First-principles data

crystal	symmetry	system	theory	volume [Å³/atom]	experimental value
Sc3SiO	P4/mbm	-	DFT (PBEsol)	16	-
Cu2SiS2Te	Imm2	at 12 GPa	DFT (LDA)	17	-
TiWPtAl₅	Pmm2, orthorhombic	-	HISS	15	-
ScNi₄Au	F4̄3m, cubic	+2.4% [111] uniaxial strain	DFT (PBEsol)	13	-
Mg₄ZnGa	P4/mmm, tetragonal	-	DFT (PBEsol)	20	-
2H-Ag	-	-	hybrid DFT (HSE06)	18	volume 17.81 Å³/atom (diffraction)
Hg3ZnS2Te2	Pmm2	+2.4% biaxial strain in the (001) plane	r²SCAN+D3(BJ)	29	-
Pb4SeTe3	P4/mmm	-3% biaxial strain in the (110) plane	r²SCAN+rVV10	31	-